First-principles data

compound & space group & system & method & remark & result & expt. \\
\hline
CoCu (11$\bar{2}$0) surface & P$\bar{6}$m2 & 6.1 Å slab & MEAM (force field) & - & surface energy σ 1.70 J m⁻² & - \\
K$_4$OI$_2$ (100) surface & I4/mmm & 8.0 Å slab & PBE+D3(BJ) & - & theoretical bandgap 1.13 eV & - \\
ordered Ga$_{0.6}$Al$_{0.4}$Sb (100) surface & Imm2 & 8.7 Å slab & PBEsol & - & surface energy σ 0.60 J m⁻² & - \\
TlVO$_3$ & R$\bar{3}$ & - & PET-OMat-S (machine-learned potential) & - & volume per atom 25.0 Å³/atom & - \\
SnP$_3$ (10$\bar{1}$1) surface & R$\bar{3}$m & 5.4 Å slab & PBEsol & - & theoretical bandgap 0.00 eV & - \\
β-Si$_3$N$_4$ & - & neutral Vac$_\text{Si}$, 28-site supercell & PBEsol & - & total spin moment per cell 3.924 μ_B; largest on-site spin moment 0.977 μ_B & - \\
Ta6CN2 & P312 & neutral O interstitial, 27-atom cell & PBE & - & electronic density of states near the Fermi level (within about 0.4 eV) 0.368 states/eV per atom & - \\
ordered CdSe$_{0.75}$Te$_{0.25}$ & Pmm2 & - & PBE & - & density ρ 5.394 g/cm^3; nearest-neighbor distance averaged over all atoms 2.709 angstrom; lattice parameter a 4.464 angstrom; b 8.929 angstrom; cell parameter along the c axis 6.289 angstrom; average distance from Se to its 4 nearest neighbors 2.698 angstrom & - \\
Ta$_2$TiC$_3$ (001) surface & Immm & 14.1 Å slab & MACE-MPA-0 (machine-learned potential) & - & surface energy σ 3.18 J m⁻² & - \\
2H-InAs (10$\bar{1}$0) surface & - & 3.7 Å slab & PBEsol & - & theoretical E$_g$^dir 1.417 eV & InAs (wurtzite, P63mc): band gap 0.44 eV (nanostructure, 300 K, polarized photocurrent spectroscopy) \\
Al & Fm-3m & neutral H interstitial, 27-atom cell & LAK & doubtful & electronic density of states near the Fermi level (within about 0.4 eV) 0.382 states/eV per atom & - \\
ordered In$_{0.5}$Ga$_{0.5}$Te & P6$_3$mc & - & r2SCAN+D3(BJ)-ATM & - & volume per atom 33.4 Å³/atom & - \\
Pb$_3$SiGe$_2$Sn$_2$ & Fmm2 & - & PW91 & doubtful: it includes the strain energy of another functional's geometry & E$_{mix}$ (ref. Si$_2$GeSn and Pb$_2$GeSn, both Pmm2) 45.63 meV per atom & - \\
Zn2PI & P3m1 & (11-20) surface, 6.1 Å film & revPBE+D3 & doubtful: it includes the strain energy of another functional's geometry & surface energy σ 0.57 J m⁻² & - \\
CdSnS$_2$ (110) surface & P4/mmm & 11.1 Å slab & PBE+D3(BJ) & - & surface energy σ 0.44 J m⁻² & - \\
β-Y$_2$Si$_2$O$_7$ (110) surface & - & 5.4 Å slab & LDA & - & ionisation energy 6.27 eV & - \\